Calculated properties

## Cr2In in I4/mmm
GGA-PBEsol results
formation energy: 0.27 eV/atom

## CoNi2Si6 in Immm
GGA-PBE results
formation energy: -0.42 eV/atom

## CrMo2B12 in Immm
GGA-PBE results
remark: doubtful: it includes the strain energy of another functional's geometry
formation energy: -0.20 eV/atom

## 2H-tantalum disulfide, ultrathin sheet, 1-layer slab
PET-OMat-S (machine-learned potential) results
remark: doubtful: it includes the strain energy of another functional's geometry
formation energy: -1.06 eV/atom

## yttrium tantalate in I-4m2
revPBE results
formation energy: -3.14 eV/atom
measured: YTaO4 (M' monoclinic, P2/c): formation enthalpy = -2067 kJ/mol (powder, 298 K, oxide melt solution calorimetry with literature oxide enthalpies)

## Sb2SeTe2 in Pm, sheet, 1 layer
PBE+D3(BJ) results
formation energy: -0.09 eV/atom

## Zr4AuP in P4/mcc
GGA-PBEsol results
formation energy: -0.77 eV/atom

## B6P5N in P31m
r2SCAN meta-GGA results
remark: doubtful: it includes the strain energy of another functional's geometry
formation energy: -0.42 eV/atom

## ordered PbSe0.2Te0.8 in R-3m
MACE-MPA-0 (machine-learned potential) results
formation energy: -0.46 eV/atom

## Li2Ga2AlGe in P1
PET-OMat-S (machine-learned potential) results
formation energy: -0.20 eV/atom

## KRbZrF6 in P-3m1
GGA-PBEsol results
formation energy: -3.41 eV/atom

## Hf2N2O in C2/m
MACE-MPA-0 (machine-learned potential) results
formation energy: -2.27 eV/atom

## B1 silver chloride
SevenNet-l3i5 (machine-learned potential) results
formation energy: -0.46 eV/atom
measured: formation enthalpy = -127 kJ/mol (cubic, 298 K)

## ordered Hf0.25Zr0.75N in Pm-3m
WC results
remark: doubtful: it includes the strain energy of another functional's geometry
formation energy: -1.92 eV/atom

## ordered W0.5Mo0.5Te0.5Se1.5, ultrathin sheet
GGA-PBEsol results
formation energy: -0.46 eV/atom

## boron nitride in P-6m2, ultrathin sheet, 1-layer slab
MACE-MPA-0 (machine-learned potential) results
remark: doubtful: it includes the strain energy of another functional's geometry
formation energy: -1.28 eV/atom

## ordered In0.5Ga0.5S0.5Se0.5 in P63mc, ultrathin sheet, 1-layer slab
rVV10 results
remark: doubtful: it includes the strain energy of another functional's geometry
formation energy: -0.47 eV/atom

## ordered PtSi0.75Ge0.25 in Pm
GGA-PBE results
formation energy: -0.59 eV/atom

## BiSbTe3 in Cm
r²SCAN+D3(BJ) results
formation energy: -0.14 eV/atom

## ordered Sn0.375Ge0.625S0.375Se0.625 in Pm
rev-vdW-DF2 results
formation energy: -0.37 eV/atom

## LaSn2 in Cmmm
PET-OMAD-S (machine-learned potential) results
formation energy: -0.70 eV/atom

## NaCd2Ga in F-43m
GGA-PBE results
formation energy: -0.04 eV/atom

## In3Ga3As2Sb4 in Cm
PBE+D3(BJ) results
remark: doubtful: it includes the strain energy of another functional's geometry
formation energy: -0.10 eV/atom

## Fe2Ni2AuCu in Pm
r2SCAN meta-GGA results
remark: doubtful: it includes the strain energy of another functional's geometry
formation energy: 0.09 eV/atom